Calculated properties

Formula; Symmetry; expt.; Functional; Polycrystalline longitudinal elastic wave velocity vl [km/s]; Transverse acoustic velocity vT in polycrystalline form [km/s]; θD from the mean sound velocity [K]
cubic HfOsCoGa; F-43m; -; PET-OMat-S (machine-learned potential); 4.595; 2.347; 318.6
cubic Mg3ZnN; Pm-3m; -; SevenNet-0 (machine-learned potential); 5.093; 2.588; 339.9
cubic CaYCdAg; F-43m; -; MACE-MPA-0 (machine-learned potential); 3.730; 2.063; 230.8
cubic Zr4GaN3; Pm-3m; -; MACE-MPA-0 (machine-learned potential); 6.875; 4.016; 546.4
Ba2Rh4Ga2AsP; Amm2; -; GGA-PBEsol; 4.162; 2.433; 295.2
cubic BaSrSi; F-43m; -; PET-MAD-S 1.6+D3(BJ) (machine-learned potential); 3.651; 1.990; 195.1
orthorhombic LaPtNi; Imma; -; GGA-PBEsol; 4.136; 2.056; 263.6
orthorhombic Na2Li; Cmcm; -; GGA-PBEsol; 3.640; 1.621; 173.6
cubic InNiSb; F-43m; -; MACE-MPA-0 (machine-learned potential); 3.742; 1.889; 229.0
LaYGaAl; F-43m; -; PET-OMAD-S (machine-learned potential); 3.986; 1.994; 230.9
triclinic CdZnSi2SbP3; P1; -; GGA-PBEsol; 5.486; 3.054; 363.2
Co3NiTe8; R-3; -; GGA-PBEsol; 4.654; 2.701; 327.9
tetragonal Hf3ZrTa4N4; I4mm; -; GGA-PBEsol; 5.240; 2.807; 387.9
Heusler HfRu2Sn; -; -; PET-OMAD-S (machine-learned potential); 5.336; 3.063; 400.9
Ba4H4At3Cl; I4mm; -; GGA-PBEsol; 2.651; 1.500; 163.4
orthorhombic Hf2VN3; Immm; -; GGA-PBEsol; 6.329; 3.614; 544.0
monoclinic NaCd2GaSe3S; Cm; -; GGA-PBEsol; 3.625; 1.675; 188.8
triclinic MgBeCu2F8; P-1; -; HISS; 5.769; 3.238; 493.3
rock-salt LiBr; Fm-3m; longitudinal speed of sound 3.622 km/s (NaCl structure, polycrystal, derived from elastic constants and density, VRH average), transverse speed of sound 2.072 km/s (isotropic speed), Debye temperature 267 K (NaCl type, 298 K, diffraction, X-ray Debye-Waller factors); GGA-PBEsol; 3.868; 2.291; 279.3
orthorhombic InGa3AlN5; Imm2; -; GGA-PBEsol; 7.160; 3.956; 574.3
Rh2CdIn3; Fmmm; -; GGA-PBEsol; 4.424; 2.341; 283.9
cubic CdRh2Al; Fm-3m; -; PET-OMAD-S (machine-learned potential); 5.264; 2.630; 359.4
orthorhombic Sc2AlSi2; Immm; -; GGA-PBEsol; 7.752; 4.607; 588.7
ScTiAl4; F-43m; -; PET-OMat-S (machine-learned potential); 7.982; 4.990; 634.6